Calculated properties

GeSi2 in P-3m1, no. 164, biaxially strained by -2% in the (0001) plane by r²SCAN -> mean atomic volume 20.4 Å^3/atom
BiSbSe3 in C2, no. 5 by LDA -> mean atomic volume 26.6 Å^3/atom
GaSc2N3 in I4/mmm, no. 139 by PET-MAD-S 1.6 (machine-learned potential) -> mean atomic volume 10.8 Å^3/atom
spinel Sn3N4 in Fd-3m, no. 227 by GGA-PBE -> mean atomic volume 14.1 Å^3/atom
3R-WSe2 in R3m, no. 160 by GFN1-xTB (tight binding) -> mean atomic volume 18.7 Å^3/atom; vs expt.: WSe2 (P63/mmc): volume 20.26 Å³/atom (diffraction)
Sr2GaVN4 in P4mm by PET-OMat-S (machine-learned potential) -> mean atomic volume 14.3 Å^3/atom
NiAl2 in P-3m1 by r²SCAN -> mean atomic volume 13.4 Å^3/atom
chalcopyrite CuGaS2, Cc input geometry by PET-OMat-S (machine-learned potential) -> mean atomic volume 19.1 Å^3/atom; vs expt.: volume 18.75 Å³/atom (diffraction)